Computed values

crystal  space group  system  theory  volume per atom [A^3/atom]  observed
TiRuO₄  P-42₁m  -0.5% isotropic strain within the (100) plane  MACE-MPA-0 (machine-learned potential)  11  -
HgZnO2  P3m1  -  DFT-PBE  15  -
SrV₂Si₂O₈  P-3  -  PBE+U  15  -
Sc4InN5  R-3m  -  PET-OMat-S (machine-learned potential)  12  -
InSbSeTe2  R3m  -0.75% uniaxial strain along [1-100]  PET-OMat-S+D3(BJ) (machine-learned potential)  29  -
ordered Hf₀.₇₅Zr₀.₂₅N  Imm2  +2% [010] uniaxial strain  DFT-r2SCAN  12  -
Al₆AsSb₅  Cm  -  MACE-MPA-0 (machine-learned potential)  29  -
SrTi2SnO6  R32  -  DFT-PBE  12  -
briartite (Cu₂FeGeS₄)  -  -  SevenNet-0 (machine-learned potential)  19  volume 18.63 Å³/atom (diffraction)
wurtzite zinc selenide  -  +1% isotropic strain within the (0001) plane  DFT-PBEsol  23  unstrained ZnSe (P63mc): volume 22.39 Å³/atom (diffraction)
ZrMn₆Al₃As₃  P-6m2  +3% isotropic strain within the (0001) plane  DFT-PBEsol  14  -
ordered Ga₁.₅Al₀.₅O₃  Cm  at p = 10 GPa  GFN1-xTB (tight binding)  10  -
ordered Ta₀.₄Nb₀.₆P  R-3m  -  DFT-PBEsol  16  -
HfSn₃O₈  C2/m  -  DFT-PBE  13  -
Pt3TeSe5  P3m1  +1.6% biaxial strain in the (0001) plane  r²SCAN+D3(BJ)  21  -
ordered Cd₀.₂₅Mg₀.₅Zn₀.₂₅S₀.₇₅Se₀.₂₅  Cm  +2.4% isotropic strain within the (001) plane  DFT (LDA)  23  -